DFT results

V2TiReS8 in Amm2 was studied in r2SCAN+D3(BJ), where its near-Fermi-level density of states (DOS, window half-width ≈ 0.4 eV) equals 0.450 states/eV per atom.

Within mBEEF, C14 TaCo2 (biaxial ε∥ = -1%, (0001) plane) is found to have a near-Fermi-level density of states (DOS, window half-width ≈ 0.4 eV) of 1.264 states/eV per atom.

the calcium lanthanum yttrium telluride CaLaY2Te4 in No. 10 was studied in SCAN, where its near-Fermi-level density of states (DOS, window half-width ≈ 0.4 eV) equals 0.517 states/eV per atom.

Within HSE, intermetallic PuGa3 in No. 221 is found to have a near-Fermi-level density of states (DOS, window half-width ≈ 0.4 eV) of 0.582 states/eV per atom.

Within GGA-PBEsol, Sr2ScRuO6 in P4/mmm (P4/mmm order with 67% unlike pairs) is found to have a near-Fermi-level density of states (DOS, window half-width ≈ 0.4 eV) of 0.540 states/eV per atom and a relative energy E_rel (reference: Fm-3m ordering) of 51.36 meV atom⁻¹.

Within r²SCAN, intermetallic NbRu2Al in No. 221 is found to have a near-Fermi-level density of states (DOS, window half-width ≈ 0.4 eV) of 0.283 states/eV per atom and a relative energy E_rel (reference: Fm-3m ordering) of 81.56 meV atom⁻¹.

Ti6C5N in C2/m was studied in mBEEF, where its near-Fermi-level density of states (DOS, window half-width ≈ 0.4 eV) equals 0.180 states/eV per atom.

Within PBEsol+SOC, NdBiSbO4Cl in No. 139 is found to have a near-Fermi-level density of states (DOS, window half-width ≈ 0.4 eV) of 0.622 states/eV per atom, a largest atomic spin magnetic moment of 2.732 Bohr magnetons and a largest magnitude of the atomic orbital moment μL of 1.843 Bohr magnetons.

When unstrained VAu4 (I4/m) is measured, the ordered moment is 1 μB (for V, pulsed-field magnetization). Within PBEsol+SOC, intermetallic VAu4 in No. 12 (biaxial ε∥ = +3%, (100) plane) is found to have a near-Fermi-level density of states (DOS, window half-width ≈ 0.4 eV) of 0.800 states/eV per atom, a largest atomic spin magnetic moment of 2.068 Bohr magnetons and a largest magnitude of the atomic orbital moment μL of 0.084 Bohr magnetons.

Within GGA-PBEsol, In5AlP2As4 in No. 99 (ε_[110] = +1%, uniaxial) is found to have a near-Fermi-level density of states (DOS, window half-width ≈ 0.4 eV) of 0.458 states/eV per atom, a strain energy per atom of 0.797 meV atom⁻¹ and a uniaxial stress (+ tensile, − compressive) of 1.270 GPa.

Within LDA, ordered Ta0.5Nb0.5W0.5Mo0.5 in No. 93 is found to have a near-Fermi-level density of states (DOS, window half-width ≈ 0.4 eV) of 0.719 states/eV per atom.

Within r²SCAN, ordered V3Al0.5Ga0.5 in No. 115 (biaxial ε∥ = -1.5%, (001) plane) is found to have a near-Fermi-level density of states (DOS, window half-width ≈ 0.4 eV) of 1.180 states/eV per atom, a spin polarisation in the vicinity of the Fermi level of -13.38 % and a largest atomic spin magnetic moment of 0.545 Bohr magnetons.

Within vdW-DF2, intermetallic Sc4Co2PdZn in No. 166 (FM) is found to have a near-Fermi-level density of states (DOS, window half-width ≈ 0.4 eV) of 0.698 states/eV per atom, a spin polarisation in the vicinity of the Fermi level of 0.86 % and a largest atomic spin magnetic moment of 0.303 Bohr magnetons.

the strontium iron rhodium arsenide SrFeRhAs2 in No. 22 (I-4m2 site ordering) was studied in GGA-PBEsol (remark: doubtful: it relaxed to a cell whose proportions differ from the given one's by over 8%), where its near-Fermi-level density of states (DOS, window half-width ≈ 0.4 eV) equals 0.547 states/eV per atom.

Within r²SCAN, Pd2Pt2Ni7 in C2/m is found to have a near-Fermi-level density of states (DOS, window half-width ≈ 0.4 eV) of 1.115 states/eV per atom, a spin polarisation in the vicinity of the Fermi level of -72.79 % and a largest atomic spin magnetic moment of 0.871 Bohr magnetons.

intermetallic Ti5TaFe6 in No. 71 was studied in GGA-PBEsol, where its near-Fermi-level density of states (DOS, window half-width ≈ 0.4 eV) equals 0.766 states/eV per atom, its spin polarisation in the vicinity of the Fermi level equals 8.51 % and its largest atomic spin magnetic moment equals 0.103 Bohr magnetons.

Within GGA-PBEsol, intermetallic Fe6Pt5Ni in No. 71 (biaxial ε∥ = +2%, (100) plane) is found to have a near-Fermi-level density of states (DOS, window half-width ≈ 0.4 eV) of 0.780 states/eV per atom, a spin polarisation in the vicinity of the Fermi level of -30.04 %, a largest atomic spin magnetic moment of 2.877 Bohr magnetons, a strain energy per atom of 7.737 meV atom⁻¹ and a mean in-plane stress (negative in compression) of 4.599 GPa.

Within HSE, TiMnIrRu in P42/mmc is found to have a near-Fermi-level density of states (DOS, window half-width ≈ 0.4 eV) of 0.362 states/eV per atom, a spin polarisation in the vicinity of the Fermi level of 74.49 % and a largest atomic spin magnetic moment of 4.072 Bohr magnetons.

ordered Sc2In0.5Al0.25Ga0.25 in No. 44 (under biaxial strain of +4.5% in the (100) plane, other dimensions fixed) was studied in r²SCAN, where its near-Fermi-level density of states (DOS, window half-width ≈ 0.4 eV) equals 1.109 states/eV per atom, its strain energy per atom equals 40.97 meV atom⁻¹ and its mean in-plane stress (negative in compression) equals 5.887 GPa.

the yttrium copper oxide YCu7O12 in No. 204 was studied in HSE, where its near-Fermi-level density of states (DOS, window half-width ≈ 0.4 eV) equals 0.210 states/eV per atom.

SiTe2 in No. 205 was studied in LDA, where its near-Fermi-level density of states (DOS, window half-width ≈ 0.4 eV) equals 0.582 states/eV per atom.

Within GGA-PBEsol, the lead praseodymium scandium oxide PbPr2Sc2O7 in No. 139 is found to have a near-Fermi-level density of states (DOS, window half-width ≈ 0.4 eV) of 0.980 states/eV per atom, a spin polarisation in the vicinity of the Fermi level of 97.48 % and a largest atomic spin magnetic moment of 1.872 Bohr magnetons.

Within vdW-DF-C09, intermetallic Pd8Sn3Pb in No. 6 (ε_[100] = -3%, uniaxial) is found to have a near-Fermi-level density of states (DOS, window half-width ≈ 0.4 eV) of 0.379 states/eV per atom.

Within GGA-PBEsol, intermetallic Ta4Ru2NiAl9 in No. 99 (biaxial ε∥ = -1.5%, (001) plane) is found to have a near-Fermi-level density of states (DOS, window half-width ≈ 0.4 eV) of 0.663 states/eV per atom, a strain energy per atom of 3.844 meV atom⁻¹ and a mean in-plane stress (negative in compression) of -2.932 GPa.

Within HISS, the nickel silicide Ni11Si5 in No. 221 is found to have a near-Fermi-level density of states (DOS, window half-width ≈ 0.4 eV) of 0.315 states/eV per atom.

the vanadium hafnium tantalum sulfide VHfTaS6 in No. 146 was studied in GAM, where its near-Fermi-level density of states (DOS, window half-width ≈ 0.4 eV) equals 0.388 states/eV per atom, its spin polarisation in the vicinity of the Fermi level equals 93.13 % and its largest atomic spin magnetic moment equals 1.838 Bohr magnetons.

VHf3S4Te4 in No. 156 was studied in rVV10, where its near-Fermi-level density of states (DOS, window half-width ≈ 0.4 eV) equals 0.417 states/eV per atom, its spin polarisation in the vicinity of the Fermi level equals 35.42 % and its largest atomic spin magnetic moment equals 1.385 Bohr magnetons.

ordered Zr0.5Ti0.5N in No. 5 was studied in GGA-PBEsol, where its near-Fermi-level density of states (DOS, window half-width ≈ 0.4 eV) equals 0.398 states/eV per atom.

Within r2SCAN-L, Zr3Ni4Ge2Si2 in No. 71 is found to have a near-Fermi-level density of states (DOS, window half-width ≈ 0.4 eV) of 0.406 states/eV per atom.

intermetallic Mn3NiAl4 in No. 47 was studied in SCAN+rVV10, where its near-Fermi-level density of states (DOS, window half-width ≈ 0.4 eV) equals 0.445 states/eV per atom, its spin polarisation in the vicinity of the Fermi level equals -22.01 % and its largest atomic spin magnetic moment equals 3.244 Bohr magnetons.

the zirconium iron osmium boride ZrFeOs2B2 in No. 65 (uud spin arrangement) was studied in GGA-PBEsol, where its near-Fermi-level density of states (DOS, window half-width ≈ 0.4 eV) equals 0.735 states/eV per atom, its spin polarisation in the vicinity of the Fermi level equals -5.80 % and its largest atomic spin magnetic moment equals 1.252 Bohr magnetons.

Within HSE, Ca4Zn2N2BiSb in No. 123 (100% unlike-species pairs, P4/mmm ordering) is found to have a near-Fermi-level density of states (DOS, window half-width ≈ 0.4 eV) of 0.082 states/eV per atom.